According to PBE, rock-salt nickel(II) oxide (001) (thickness t = 6.1 Å) (remark: not the ground state) has an electron work function of 4.1 eV. As measured, NiO (NaCl type, Fm-3m) has a work function of 5.55 eV.
According to MACE-MPA-0 (machine-learned potential), gallium substituting for tin in orthorhombic O4 Si1 Sn1 (Cmmm) (+2% biaxial strain in the (001) plane ({001} in the parent tetragonal cell), 1/4 doping) has an energy of substitution of -0.2 eV.
At the LDA level, orthorhombic Hf1 Si4 Ti1 (010) (Amm2) (thickness t = 7.2 Å) shows a DOS near E$_F$ (about ±0.2 eV) of 0.704 states/eV per atom.
At the LDA level, tetragonal Co1 Fe1 Ni1 (100) (I4mm) (thickness t = 5.0 Å) shows an electron work function of 4.4 eV.
According to PBE, rhombohedral Ge1 Mg2 O6 Ti1 (R3) has a formation energy from the elements of -2.5 eV atom⁻¹.
At the PBEsol level, tetragonal Co1 Si2 Ti1 Zr1 (100) (I$\bar{4}$m2) (thickness t = 7.5 Å) shows an electron work function of 4.1 eV.
According to PBEsol, orthorhombic C1 N1 Nb2 (Imm2) has a DOS near E$_F$ (about ±0.4 eV) of 0.484 states/eV per atom.
According to PBEsol, neutral calcium on the yttrium site (3-fold site) in hexagonal As2 C1 Ca2 Y2 (P$\bar{6}$m2) (simulation box of 28 atoms) (remark: doubtful) has a DOS near E$_F$ (about ±0.4 eV) of 0.221 states/eV per atom.
According to vdW-DF-C09, monoclinic Ga1 S3 Sb3 Se1 Te2 (Cm) has a formation energy referenced to the Cm phases of Sb$_3$GaSe$_4$Te$_2$ and Sb$_3$GaS$_4$Te$_2$ of 12.80 meV/atom.
According to r2SCAN, monoclinic Bi1 S1 Sb1 Te2 (Cm) has an electron band mass of 0.17 m₀.
According to LDA, Pt2Mo-type VNi$_2$ (110) (Immm) (thickness t = 10.3 Å) has an electron work function of 4.8 eV.
At the LDA level, 2H-copper indium oxide shows a calculated direct gap E$_g$,dir of 0.841 eV.
According to PBEsol, a neutral vacancy on the tellurium sublattice in orthorhombic Be1 C1 Ge1 Te1 (I2$_1$2$_1$2$_1$) ((010) biaxial strain ε = +3% (indexed on the ordered crystal's axes), 32 atoms per cell, elemental reference states) has a ΔE$_f$ of 0.5 eV.
According to HSE06+D3(BJ), carbon substituting for nitrogen (site 6 of 6) in monoclinic Ga5 In1 N6 (Pm) (doped with 8.33% carbon) has a calculated maximum gap around the Fermi energy of 1.768 eV and a calculated HOMO-LUMO energy gap ΔE$_{HL}$ of 0.000 eV.
At the PW91 level, demicheleite-(I) (bismuth sulfoiodide) (remark: doubtful: it includes the strain energy of another functional's geometry) shows a formation energy from the elements of -0.5 eV atom⁻¹. In experiments on BiSI (Pnma), the formation enthalpy is -116.3 kJ/mol (powder, 298 K, decomposition pressure measurements).
According to PBE, the (010) surface of NiCu4Al5 (Cm) (6.1 Å film) has a surface formation energy of 1.4 J/m².
At the r2SCAN level, cubic Bi7 Si1 (Pm$\bar{3}$m) shows a V/N of 33 A^3/atom.
According to PBE, rock-salt rubidium fluoride (001) (thickness t = 11.5 Å) has a valence band maximum below the vacuum level of 5.7 eV.
According to HSE06@PBE, trigonal Al2 As2 Ga1 P1 (P3m1) has a calculated energy band gap of 1.9 eV.
According to PBE, the (111) surface of vacancy-ordered double perovskite K2PtBr6 (Fm-3m) (6.1 Å film) has a nearest-neighbor distance averaged over all atoms of 2.709 Å, a separation of the film's two opposite outermost atomic planes of 2.917 Å and a minimum interatomic distance of 2.507 Å.
According to PBEsol, hcp thallium (0001) (thickness t = 5.6 Å) has a DOS near E$_F$ (about ±0.2 eV) of 0.936 states/eV per atom.
At the r2SCAN+D3(BJ) level, Mo2WSe3Te3 (Cm) shows an average distance between Mo and its 6 nearest neighbours of 2.626 Å and an average distance between W and its 6 nearest neighbours of 2.624 Å.
At the PBE level, orthorhombic sodium fluoroborate (001) (thickness t = 3.5 Å) shows a surface formation energy of 0.1 J/m².
According to SCC-DFTB (tight binding), 4H-silver (0001) (thickness t = 16.4 Å) has a DOS near E$_F$ (about ±0.2 eV) of 0.340 states/eV per atom.